crystal	space group	system	observed	method	remark	result
CsNiBr3(11-20)	P63/mmc	14.8 Å thick layer	-	r2SCAN+rVV10	-	maximum local spin moment 1.558 Bohr magnetons
XA-type Fe2CoSi(110)	-	7.8 Å thick layer	-	hybrid DFT (HSE06)	-	maximum local spin moment 3.192 Bohr magnetons
MgVO3(010)	Cmcm	5.1 Å thick layer	-	HSE12s	-	maximum local spin moment 0.787 Bohr magnetons
TiMnRh2(110)	P4/mmm	4.3 Å thick layer	-	DFT (r2SCAN)	-	maximum local spin moment 4.063 Bohr magnetons
BaInVF6	P3m1	-	-	DFT (PBEsol)	-	maximum local spin moment 1.586 Bohr magnetons
CoCuO3(11-20)	R-3	7.2 Å thick layer	-	hybrid DFT (HSE06)	-	maximum local spin moment 1.258 Bohr magnetons
gamma-MnO2	C2/m	-	MnO2 (rutile, P42/mnm): ordered moment 2.34 μB (for Mn, neutron scattering)	HISS	not the ground state	maximum local spin moment 2.790 Bohr magnetons
MnPbTeO6(11-20)	P312	10.2 Å thick layer	-	LDA+U	not the ground state	maximum local spin moment 3.012 Bohr magnetons
BaCoSeSO8	Cm	-	-	hybrid DFT (HSE06)	-	maximum local spin moment 2.751 Bohr magnetons; median optical transition energy E_med 14.64 eV
Rb2OsF6	P-3m1	point defect V_Rb^{0}, supercell size: 27 atoms	-	MS-B86bl	doubtful: the cell's symmetry or starting geometry may have kept it from a lower structure	maximum local spin moment 1.832 Bohr magnetons
CeCo2Ge2	I4/mmm	(100) surface, 8.0 Å film	-	DFT (PBEsol)	-	maximum local spin moment 0.524 Bohr magnetons
La2ZnCrO6	R-3	(11-20) surface, 11.1 Å film	-	DFT (r2SCAN)	-	maximum local spin moment 2.477 Bohr magnetons
Ba2OsInO6	Fm-3m	-	-	rev-vdW-DF2	not the ground state	maximum local spin moment 1.959 Bohr magnetons
TiVO4(001)	C2/m	18.5 Å thick layer	-	DFT (PBEsol)	-	maximum local spin moment 0.819 Bohr magnetons
YZrCo2	P4/mmm	(110) surface, 6.8 Å film	-	DFT-LDA	doubtful	maximum local spin moment 0.000 Bohr magnetons
Cd2Mn3O8	C2/m	(110) surface, 15.1 Å film	-	DFT (r2SCAN)	not the ground state	maximum local spin moment 2.685 Bohr magnetons
Na2NiVF7	Imma	-	-	r2SCAN+rVV10	not the ground state	maximum local spin moment 1.753 Bohr magnetons
Fe2CoNi(11-20)	R3m	6.2 Å thick layer	-	hybrid DFT (HSE06)	-	maximum local spin moment 3.289 Bohr magnetons
Cs4Cl3Br	Pm-3m	point defect V_Cs^{0} (next to 2 Br and 4 Cl), supercell size: 32 atoms	-	DFT (r2SCAN)	-	maximum local spin moment 0.168 Bohr magnetons
RbFeSe2	C2/c	-	ordered moment 2.66 μB (powder, for Fe, neutron diffraction)	r2SCAN+rVV10	-	maximum local spin moment 3.429 Bohr magnetons
MnGa2O4(110)	C2/m	5.7 Å thick layer	-	DFT (PBEsol)	not the ground state	maximum local spin moment 4.070 Bohr magnetons
Cs2NiBr5(100)	I4mm	7.5 Å thick layer	-	vdW-DF-C09	-	maximum local spin moment 0.657 Bohr magnetons
Rb4SSe	P4/mmm	point defect Cl_S, doped with 12.5% chlorine	-	ωB97X	-	maximum local spin moment 0.015 Bohr magnetons
FeTeO3F(001)	P21/c	6.2 Å thick layer	-	DFT (r2SCAN)	not the ground state	maximum local spin moment 3.848 Bohr magnetons